DFT results

formula, space group, system, experiment, theory, remark, highest-frequency Γ mode without LO–TO splitting [cm-1]
HfTe2, -, sheet, -, PBE+D3(BJ), without LO-TO splitting, 182
gamma-copper monobromide, F-43m, (001) plane strained biaxially by +2%, "unstrained CuBr (F-43m): highest zone-centre phonon = 138 cm⁻¹ (single crystal, 80 K, Raman)", DFT-PBEsol, without LO-TO splitting, 144
CsCl-type nickel monoaluminide, -, -, -, DFT (LDA), without LO-TO splitting, 309
SnGeSi6, P-42m, at 1.5 GPa, -, GFN1-xTB (tight binding), without LO-TO splitting, 460
Pt2In3, P-3m1, -, -, CHGNet 0.3.0 (machine-learned potential), without LO-TO splitting, 104
SnSi2GeO8, C2, under uniaxial strain of +1.2% in the [010] direction, -, PET-OMat-S (machine-learned potential), without LO-TO splitting, 1060
Ga2PAs, P3m1, (10-10) plane strained biaxially by -1%, -, PET-OMat-S (machine-learned potential), without LO-TO splitting, 340
SrZrO3, R3m, on the lattice of SrTiO3, -, PET-MAD-S 1.6+D3(BJ) (machine-learned potential), without LO-TO splitting, 854
TiWAgCu, P4mm, -, -, PET-OMat-S (machine-learned potential), without LO-TO splitting, 234
BiPbAsI2, P-6m2, -, -, rVV10, without LO-TO splitting, 181
indium(II) sulfide, -, 2D slab, -, DFT-PBE, without LO-TO splitting, 277
NiZnSn2, P-3m1, -3% biaxial strain in the (0001) plane, -, DFT-PBE, without LO-TO splitting, 209
InBNP, P3m1, -, -, PET-OMAD-S+D3(BJ) (machine-learned potential), without LO-TO splitting, 808
ZrWS2Se2, Pm, -, -, GFN1-xTB (tight binding), doubtful: it relaxed to a cell whose proportions differ from the given one's by over 8%; without LO-TO splitting, 378
MgZnSe2, P-4m2, -, -, SevenNet-0 (machine-learned potential), without LO-TO splitting, 265
AlB3N2As2, R3m, -, -, PET-OMat-S (machine-learned potential), without LO-TO splitting, 902